Task: estimate the PBE0+D3(BJ) result for ordered Mg0.25Zn0.75O [P-4m2] (+3% uniaxial strain along [110]).
Answer: computed E_gap 3.60 eV
In the lab, Mg0.25Zn0.75O (alloy, P63mc) shows a band gap of 3.83 eV (film, optical absorption).

Task: estimate the r²SCAN+rVV10 result for ordered CdSn0.5Si0.25Ge0.25O3 [R-3].
Answer: computed E_gap 1.92 eV

Task: estimate the GW (G0W0 from PBE) result for bismuth oxyfluoride [R-3m] (-1.2% biaxial strain in the (0001) plane).
Answer: computed E_gap 4.01 eV
In experiments on unstrained BiOF (P4/nmm), the band gap is 3.4 eV.

Q: What does r²SCAN give for MgGeN2 [R3m] (at 15 GPa)?
A: The computed E_gap is 1.03 eV.
When MgGeN2 (Pna21) is measured, the band gap is 4.28 eV (film, optical transmittance).